B33 HfNi: calculated and measured properties

Formation energy
- calculated, GGA-PBE: -0.518 eV/atom
- calculated, r²SCAN: -0.5 eV/atom
- calculated, PET-OMat-S (machine-learned potential): -0.526 eV/atom
- calculated, GGA-PBEsol: -0.528 eV/atom
- calculated, SevenNet-0 (machine-learned potential): -0.527 eV/atom
- calculated, r2SCAN+rVV10: -0.501 eV/atom
- calculated, SevenNet-l3i5 (machine-learned potential): -0.537 eV/atom
- experiment: -96.6 kJ/mol, or -0.5006 eV/atom (formation enthalpy, 298 K, direct synthesis calorimetry)
- experiment: -96.7 kJ/mol, or -0.501 eV per atom (formation enthalpy, by direct synthesis calorimetry)